CrPt12Zn3 (space group P4/mmm)
functional: r2SCAN
average volume per atom: 14.8 Å³/atom

Ga2Rh (space group Fm-3m)
functional: PET-OMat-S (machine-learned potential)
remark: without LO-TO splitting
highest Γ-point phonon frequency: 172 1/cm

Y4SnPTe2 (space group Imma), C2/m order with 62% unlike pairs
functional: MVS
theoretical energy band gap: 0.00 eV

Fe5Co6Ga (space group Cmmm)
functional: PBEsol
longitudinal wave velocity of the polycrystalline aggregate: 6.284 km/s
S-wave velocity of the polycrystalline material: 3.382 km/s
elastic Debye temperature θ_D: 504.2 K

Sc3CuO (space group P4/mbm)
functional: r²SCAN-L
density of states N(E) averaged over approximately E_F ± 0.2 eV: 0.744 states/eV per atom

Co2FeGa3 (space group P4/mmm)
functional: WC
net magnetic moment μ: 0.00 μB/atom

MoNiO4 (space group Cmcm), ↑↑↓↓
functional: rVV10+U
maximum site-projected spin moment: 1.818 μB
energy relative to the FM-initialized state: -1.694 meV per Ni atom
experimental value: MoNiO4 (C2/m): ordered moment 1.62 μB (for Ni, 1.5 K, neutron powder diffraction)

Co3GeMn2 (space group P-3m1), under 6 GPa pressure
functional: MACE-MPA-0 (machine-learned potential)
bulk modulus B_0: 204 GPa

CoGa4Mn3Y2 (space group P-4m2)
functional: r2SCAN
remark: not the ground state
average volume per atom: 17.9 Å³/atom

double perovskite Ca2CoO6Te, collinear AFM, moments changing sign from one (001) plane to the next
functional: r2SCAN
maximum site-projected spin moment: 2.668 μB
E − E(FM start): -3.74 meV per Co atom
experimental value: Ca2CoO6Te (P21/c): ordered moment 2.37 μB (for Co, 2.2 K, neutron powder diffraction)

CdNb8 (space group I4/mmm)
functional: vdW-DF2
density of states N(E) averaged over approximately E_F ± 0.2 eV: 1.181 states/eV per atom

HfZrNi4 (space group P-3m1)
functional: HSE06
ΔH_f: -0.32 eV atom⁻¹

AlCd4Hf5 (space group P4/mmm)
functional: PET-MAD-S 1.6 (machine-learned potential)
average volume per atom: 20.1 Å³/atom

F6PbRe (space group R-3)
functional: HSE06
net magnetic moment μ: 0.38 μB/atom

Al4CaPd2Si2Sr (space group C2), (100)-plane biaxial strain: +2.4%
functional: HSE06
average volume per atom: 19.6 Å³/atom

CaCu2GeS2Te2 (space group P1)
functional: LDA
theoretical energy band gap: 0.79 eV

Nb2TaV2Al (space group C2/m)
functional: r2SCAN
distance from tantalum to the closest atom in its first coordination shell: 2.535 Å
maximum first-shell bond length around tantalum: 3.079 Å

Mn4Si7 (space group P-4c2)
functional: PBEsol
remark: doubtful
CBM effective mass: 5.16 mₑ

CSe2 (space group P-3m1)
functional: TPSS
remark: doubtful: it includes the strain energy of another functional's geometry
E − E(Cmce): 714.0 meV per atom

Ba2CuFeO3S (space group P4/nmm), (100)-plane biaxial strain: -1.2%
functional: r2SCAN
average volume per atom: 16.4 Å³/atom

HgSe (space group Pnma)
functional: r²SCAN+rVV10
directionally averaged hole effective mass (harmonic mean): 0.618 mₑ
experimental value: HgSe (zinc blende, F-43m): hole mass 0.78 m_e (single value)

C8H10P2 (space group P21/c), under 4 GPa pressure
functional: rMS-RPBEl
theoretical lowest direct band-gap energy E_dir: 3.238 eV

IrCo4Ni2 (space group R3m)
functional: PBEsol
density of states N(E) averaged over approximately E_F ± 0.2 eV: 1.217 states/eV per atom
spin polarization near the Fermi level: -42.69 %
maximum site-projected spin moment: 1.678 μB

Al2S6Ta3 (space group R32)
functional: PET-MAD-S 1.6 (machine-learned potential)
softest optical mode frequency at q = 0 (negative if unstable): 81.95 1/cm